Computed values

compound, symmetry, system, measured, theory, remark, result
O3-NaCoO2, R-3m, "(10-17) surface, no spin", -, DFT (r2SCAN), -, surface energy per unit area 1.32 J m⁻²
hexagonal Bi2 Sc2 Te1 Y1, "P63/mmc, #194", -, -, DFT (r2SCAN), -, heat of formation -1.10 eV/atom
trigonal Ba1 Bi1 In1, "P3m1, #156", -, -, AFQMC on cohesion (with the RPA's size correction), -, E_coh (AFQMC) 3.05 eV/atom; proportion of the cohesion energy arising from correlation effects 55 %
monoclinic B2 Mg5, "C2/c, #15", -, -, DFT (r2SCAN), -, density ρ 2.09 g/cm3; signed distance to the hull of all other phases (positive above) 305 meV per atom; E_coh per atom 2.76 eV/atom; DOS at the Fermi level 0.25 per eV per atom
rhombohedral Be1 N2 Si1, "R32, #155", (02-21) facet, -, DFT (r2SCAN), may be polar, surface energy per unit area 1.86 J m⁻²
tetragonal Fe4 La1 Si2, "I4/mcm, #140", -, -, DFT (r2SCAN), -, heat of formation -0.27 eV/atom
ZrTaB2, Pmc21, no spin, -, DFT (r2SCAN), -, computed E_gap 0.00 eV
trigonal Al7 In5 O18, "P-31m, #162", -, -, hybrid DFT (HSE06), -, net spin moment 0.00 Bohr magnetons per atom
hexagonal F3 La1, "P63/m, #176", -, F3 La1 (P-3c1): volume = 13.80 Å³/atom (diffraction), DFT (r2SCAN), -, cell volume per atom 16.5 Å3/atom
Ti2NiGe2, P21/m, -, -, DFT (r2SCAN), -, density ρ 6.76 g/cm3; signed distance to the hull of all other phases (positive above) 72 meV per atom; E_coh per atom 5.00 eV/atom; DOS at the Fermi level 0.61 per eV per atom
rhombohedral Fe1 S4 Y2, "R-3m, #166", -, -, r2SCAN+rVV10, the magnetic order is undecided, maximum atomic magnetic moment μ_max 3.53 μB; μ_0M_s 0.30 T; min(E_non-FM) − E_FM 0.0 meV per magnetic atom
monoclinic Fe2 O5 Sr1, "P2/c, #13", -, -, r2SCAN+U, -, cell volume per atom 11.8 Å3/atom